{"formula": "RhCuAl₂(110) slab", "sg": "P4/mmm, No. 123", "case": "film 8.4 angstroms in thickness", "xc": "DFT (PBEsol)", "average DOS within approximately ±0.2 eV of the Fermi level [states/eV per atom]": 0.430}
{"formula": "Co₃Pt₂Ni₃", "sg": "Pmmm, No. 47", "xc": "r2SCAN meta-GGA", "average DOS within approximately ±0.4 eV of the Fermi level [states/eV per atom]": 0.862, "spin polarisation near the Fermi level [%]": -68.42, "largest local magnetic moment (spin contribution) [μB]": 2.106}
{"formula": "TiMoAg₂Al₄", "sg": "P4/mmm, No. 123", "case": "Ta on the Mo site, 1 in every 4 substituted", "xc": "MACE-MPA-0 (machine-learned potential)", "energy of substitution [eV]": 0.50}
{"formula": "InGaO3", "sg": "R32", "case": "Zn substituting for In, 25% Zn", "xc": "BLYP", "net spin magnetisation per cell [μB]": 1, "largest local magnetic moment (spin contribution) [μB]": 0.149}
{"formula": "LiBiI₄(110) slab", "sg": "Imma, No. 74", "case": "film 9.4 angstroms in thickness", "xc": "DFT (PBEsol)", "specific surface energy [J/m²]": 0.20}
{"formula": "B1 ZnO(001) slab", "case": "film 8.5 angstroms in thickness", "xc": "MS2", "theoretical lowest direct bandgap [eV]": 2.361, "measured": "bulk ZnO (P63mc): band gap 3.4 eV"}
{"formula": "HfNbO4", "sg": "Pmmn", "xc": "MACE-MPA-0 (machine-learned potential)", "mean atomic volume [Å3/atom]": 11.1}
{"formula": "HfSi4C5", "sg": "I-4", "case": "(100) surface, 14.1 Å film", "xc": "r2SCAN meta-GGA", "E_vac − E_VBM [eV]": 5.20}
{"formula": "LaYTa₂O₈", "sg": "P2, No. 3", "case": "W on the Ta site (site 2 of 2), 1 in every 4 substituted", "xc": "MS2", "net spin magnetisation per cell [μB]": 1, "largest local magnetic moment (spin contribution) [μB]": 0.729}
{"formula": "Ga₂AlSb₃(110) slab", "sg": "C222₁, No. 20", "case": "film 5.8 angstroms in thickness", "xc": "HSE06@PBE", "electron affinity [eV]": 3.94}
{"formula": "Ni₂PAs(11-20) slab", "sg": "P-6m2, No. 187", "case": "film 5.2 angstroms in thickness", "xc": "rVV10", "average DOS within approximately ±0.2 eV of the Fermi level [states/eV per atom]": 0.674}
{"formula": "PdNiGeSi", "sg": "Pmn21", "xc": "DFT (PBE)", "lattice parameter a [Å]": 3.361, "lattice constant b [Å]": 5.713, "lattice parameter c [Å]": 6.028, "ρ_calc [g/cc]": 7.629, "nearest-neighbor distance averaged over all atoms [Å]": 2.407, "shortest interatomic distance [Å]": 2.359}
{"formula": "rhombohedral CsGeBr₃", "case": "Al on the Ge site, 1 in every 7 substituted", "xc": "DFT (PBEsol)", "theoretical largest energy gap near the Fermi level [eV]": 1.377, "theoretical highest occupied to lowest unoccupied eigenvalue gap [eV]": 0.000}
{"formula": "Ta₃NbS₈", "sg": "P-3m1, No. 164", "case": "isolated sheet, thickness 1 layer", "xc": "r2SCAN+SOC", "remark": "doubtful: it includes the strain energy of another functional's geometry", "E_form [eV atom⁻¹]": -1.18}
{"formula": "Mo(001) slab", "case": "film 6.3 angstroms in thickness", "xc": "PET-MAD-S 1.6 (machine-learned potential)", "specific surface energy [J/m²]": 3.36, "measured": "Mo (Im-3m): mean surface energy 1.96 J/m² (solid at melting point)"}
{"formula": "Hf₄Ni₄Si₃Ge", "sg": "P-43m, No. 215", "xc": "DFT (PBE)", "lattice parameter a [Å]": 5.802}
{"formula": "CaSi", "case": "film, in (001) orientation,, thickness ~10 Å, Ba replacing the outermost Ca atoms", "xc": "DFT (PBEsol)", "nearest-neighbor distance averaged over all atoms [Å]": 2.731, "vertical height h between the lowest and highest atoms [Å]": 8.958, "nearest-neighbour distance from a substitution site to the rest of the slab [Å]": 3.197}
{"formula": "Al2PAs", "sg": "Cm", "xc": "r2SCAN meta-GGA", "theoretical largest energy gap near the Fermi level [eV]": 1.757, "theoretical highest occupied to lowest unoccupied eigenvalue gap [eV]": 1.757}
{"formula": "CSi₃", "sg": "P-4m2, No. 115", "case": "neutral Si antisite on the C site, supercell size: 32 atoms", "xc": "DFT (PBE)", "average DOS within approximately ±0.4 eV of the Fermi level [states/eV per atom]": 0.117}
{"formula": "GaBAl₂As₂Sb₂(010) slab", "sg": "Cm, No. 8", "case": "film 10.0 angstroms in thickness", "xc": "PBE0@PBE", "theoretical band gap [eV]": 1.91}
{"formula": "Pb₂ZrTiO₆", "sg": "Pmm2, No. 25", "xc": "SevenNet-0 (machine-learned potential)", "mean atomic volume [Å3/atom]": 14.5}
{"formula": "Pb₄Te₃Se", "sg": "Pmmm, No. 47", "xc": "r2SCAN meta-GGA", "Hill-averaged shear modulus G_H [GPa]": 26.68, "Hill-averaged Young's modulus [GPa]": 66.58, "Poisson's ratio (Hill)": 0.247, "polycrystalline longitudinal elastic wave velocity v_l [km s⁻¹]": 3.157, "polycrystalline shear wave velocity [km s⁻¹]": 1.829, "θ_D^el [K]": 187.3}
{"formula": "CaZnO₂", "sg": "P3m1, No. 156", "xc": "DFT (PBE)", "theoretical largest energy gap near the Fermi level [eV]": 2.341, "theoretical highest occupied to lowest unoccupied eigenvalue gap [eV]": 2.341}
{"formula": "TiRuO₄(010) slab", "sg": "Cmmm, No. 65", "case": "film 13.2 angstroms in thickness", "xc": "DFT (PBEsol)", "average DOS within approximately ±0.2 eV of the Fermi level [states/eV per atom]": 0.545, "spin polarisation near the Fermi level [%]": -13.62, "largest local magnetic moment (spin contribution) [μB]": 0.676}
{"formula": "Sc₄InN₅(110) slab", "sg": "I4/mmm, No. 139", "case": "film 6.8 angstroms in thickness", "xc": "revPBE", "electron affinity [eV]": 2.47}
{"formula": "Al₂CO(11-20) slab", "sg": "P-6m2, No. 187", "case": "film 3.4 angstroms in thickness", "xc": "DFT (PBE)", "remark": "doubtful: it includes the strain energy of another functional's geometry", "specific surface energy [J/m²]": 1.07}
{"formula": "zinc-blende GaAs", "sg": "F-43m", "case": "neutral As-on-Ga antisite, 32-atom cell, As-rich", "xc": "DFT-LDA", "E_form [eV]": 1.49}
{"formula": "FeCoNi", "sg": "I4mm", "case": "(100) surface, 6.2 Å film", "xc": "DFT (PBE)", "total magnetic moment per atom [Bohr magnetons per atom]": 1.75}
{"formula": "Ge₃Sn", "sg": "P3m1, No. 156", "case": "neutral Sn self-interstitial, supercell size: 32 atoms", "xc": "r2SCAN meta-GGA", "average DOS within approximately ±0.4 eV of the Fermi level [states/eV per atom]": 0.176}
{"formula": "GaSe", "sg": "P6₃/mmc, No. 194", "xc": "rSCAN", "average DOS within approximately ±0.2 eV of the Fermi level [states/eV per atom]": 0.285, "mean Fermi velocity ⟨v_F⟩ [10⁵ m/s]": 8.355}
{"formula": "As2Se3", "sg": "C2/m", "case": "sheet, 2 layers", "xc": "HSE06 hybrid DFT", "E_vac − E_VBM [eV]": 5.52}
{"formula": "Sc₃AlN₄(100) slab", "sg": "I4/mmm, No. 139", "case": "film 8.8 angstroms in thickness", "xc": "PET-OMat-S (machine-learned potential)", "specific surface energy [J/m²]": 1.04}